Calculated properties

formula & symmetry & system & functional & remark & result & expt. \\
\hline
Pd2Si & Fm-3m & - & PBE & - & crystal density 8.506 g/cm3; nearest-neighbor distance averaged over all atoms 2.481 Å; cell parameter a 5.730 Å; ⟨d⟩ from the Pd site to its 4 NNs 2.481 Å & Pd2Si (P-62m): density = 9.59 g/cm³ \\
cubic Ag & #225 & - & SevenNet-0 (machine-learned potential) & - & volume per atom 18.1 A^3/atom & volume = 17.06 Å³/atom (diffraction) \\
rhombohedral Na2TaAsO6 & #148 & - & LDA & - & electron effective mass 0.45 mₑ & - \\
cubic HgSO4 & #216 & - & HSE06@PBE & - & theoretical energy band gap 3.57 eV & HgSO4 (Pmn21): band gap = 4.13 eV (298 K, UV-Vis-NIR transmittance) \\
WMo7 & P2/m & +3.6% shear strain between [001] and [010] & PBEsol & - & nearest-neighbor distance averaged over all atoms 2.669 Å; min. Mo–1NN distance 2.665 Å; largest Mo–ligand distance in the first coordination shell 2.756 Å & - \\
trigonal Al3PAs2 & #156 & - & HSE06 & - & theoretical energy band gap 2.10 eV & - \\
trigonal MgB2Cl8 & #164 & - & PBE+D3(BJ) & - & volume per atom 24.6 A^3/atom & - \\
Cu2AlGaS4 & I-4 & - & PBE & - & cell parameter a 5.353 Å; length of lattice vector c 10.59 Å; crystal density 3.852 g/cm3; nearest-neighbor distance averaged over all atoms 2.298 Å; min. Ga–1NN distance 2.320 Å; largest Ga–ligand distance in the first coordination shell 2.320 Å & - \\
hexagonal InGaS2 & #187 & uniaxial strain ε = -0.75% along [1-100] & PBE+D3(BJ) & - & volume per atom 23.8 A^3/atom & - \\
In4Sb3I3 & P2/m & -0.75% biaxial strain in the (001) plane & WC & - & volume per atom 32.9 A^3/atom & - \\
cubic Sr2TiPbO6 & #225 & - & LDA & - & theoretical minimum vertical band gap 1.665 eV & - \\
tetragonal TiAl3 & #139 & constrained to the HfAl3 lattice & r2SCAN & - & density of electronic states g(E) within roughly 0.2 eV on either side of the Fermi level 0.336 states/eV per atom & - \\
monoclinic Co2ZnNb2O8 & #15 & - & r2SCAN & - & largest single-site spin moment (m_max) 2.620 Bohr magnetons & - \\
orthorhombic Fe3Co2Ni & #65 & - & EAM (force field) & doubtful: it relaxed to a cell whose proportions differ from the given one's by over 8% & modulus of rigidity (Hill average) 59.16 GPa; Young's modulus E in the Hill approximation 158.8 GPa & - \\
orthorhombic SnTiO3 & #38 & P = 2.5 GPa & PBE & - & hole conductivity effective mass (directional harmonic mean) 0.442 mₑ & - \\
monoclinic Ba4SbNbS8 & #12 & uniaxial strain ε = -1.2% along [010] & SevenNet-l3i5 (machine-learned potential) & - & volume per atom 28.4 A^3/atom & - \\